| compound | symmetry | case | functional | remark | result | experiment |
|---|---|---|---|---|---|---|
| Al4PN2Sb | P-4m2 | - | PBEsol+D3(BJ) | - | calculated band-gap energy 0.0 eV | - |
| ZnInF5 | C2/c | - | GGA-PBEsol | - | enthalpy of formation -2.4 eV/atom | - |
| Na3AgI3Br | Pm-3m | - | GGA-PBEsol | without LO-TO splitting | highest-frequency Γ mode without LO–TO splitting 166 cm⁻¹ | - |
| RbK2F3 | Immm | - | r2SCAN+D3(BJ) | - | calculated band-gap energy 5.8 eV | - |
| BiSeBr (bismuth selenide bromide) | P2_1/m | strained +3.38% in shear between [010] and [100] | HSE06+D3 | - | calculated band-gap energy 1.9 eV | unstrained BiSeBr (Pnma): optical gap 1.54 eV (light polarised E perpendicular to c) |
| KCN | Pmmn | - | r2SCAN+D3(BJ) | - | calculated minimum vertical band gap 5.883 eV | - |
| In2Al2PSb3 | R3m | on the lattice of In2Ga2PSb3 | HSE06 | - | calculated band-gap energy 0.3 eV | - |
| δ-Sb2Te | - | uniaxially strained by -0.8% along [1-100] | vdW-DF | - | mean atomic volume 37 Å³ per atom | - |
| CsRbSrSe2O8 | R3m | - | r²SCAN | doubtful: the cell and its end members may not have kept one structure | enthalpy of mixing ΔH_mix from the R-3m end members Rb2SrSe2O8 and Cs2SrSe2O8 4.191 meV atom⁻¹ | - |
| BaCu4P2 | R-3m | - | HSE06 | - | calculated band-gap energy 0.0 eV | - |
| TaNb2W3 | P4/mmm | - | optB88-vdW | - | density of electronic states g(E) within roughly 0.2 eV on either side of the Fermi level 0.682 states/eV per atom | - |
| MgZn3W4O16 | P2 | - | LDA | doubtful | direction-averaged hole mass mh (harmonic mean) 2.641 m0 | - |
| Sc3Te2Se | P-3m1 | -4.5% strain along the [0001] axis, no transverse cell relaxation | GGA-PBEsol | without LO-TO splitting | highest-frequency Γ mode without LO–TO splitting 263 cm⁻¹ | - |
| SrMoF6 | I4/m | uniaxially strained by +1% along [110] | GGA-PBEsol | - | mean atomic volume 21 Å³ per atom | - |
| Li3BaSr2P3 | R32 | - | GGA-PBEsol | - | polycrystalline longitudinal sound velocity 4.867 km s⁻¹; polycrystalline transverse sound velocity 2.880 km s⁻¹; elastic-constant Debye temperature TD 335.4 K | - |
| SiO2 (silicon(IV) oxide) | P6_322 | - | PET-OMAD-S (machine-learned potential) | without LO-TO splitting | highest-frequency Γ mode without LO–TO splitting 1245 cm⁻¹ | SiO2 (P42/mnm): highest zone-centre phonon 966.2 cm⁻¹ (Raman) |
| infinite-layer SrCuO2 | - | +1.6% equibiaxial strain in (001), other strain components zero | GGA-PBEsol | - | frequency of the lowest Γ-point optical mode (negative values denote imaginary frequencies) 139.7 cm⁻¹ | - |
| LaNi2P2 | I4/mmm | lattice fixed to that of ZrNi2P2 | GGA-PBEsol | without LO-TO splitting | highest-frequency Γ mode without LO–TO splitting 430 cm⁻¹ | - |
| Ba2PSbO6 | Fm-3m | - | GAM | without LO-TO splitting | highest-frequency Γ mode without LO–TO splitting 646 cm⁻¹ | - |
| Be3ZnSe4 | Amm2 | - | vdW-DF2 | - | mean atomic volume 20 Å³ per atom | - |
| Pt2AgAu | P2/m | - | GGA-PBEsol | without LO-TO splitting | highest-frequency Γ mode without LO–TO splitting 204 cm⁻¹ | - |
| alpha-cristobalite GeO2 | P41212 | +1% biaxial strain in the (110) plane | r²SCAN | - | total (electronic + ionic) dielectric constant 5 | unstrained GeO2 (P42/mnm): static permittivity 14.5 (single crystal, in the basal plane, infrared reflectance) |
| CdBeZn2S4 | P3m1 | - | GGA-PBEsol | - | B0 75 GPa | - |
| double perovskite Ba2ScSbO6 | - | - | PBE0-1/3 | - | mean atomic volume 14 Å³ per atom | - |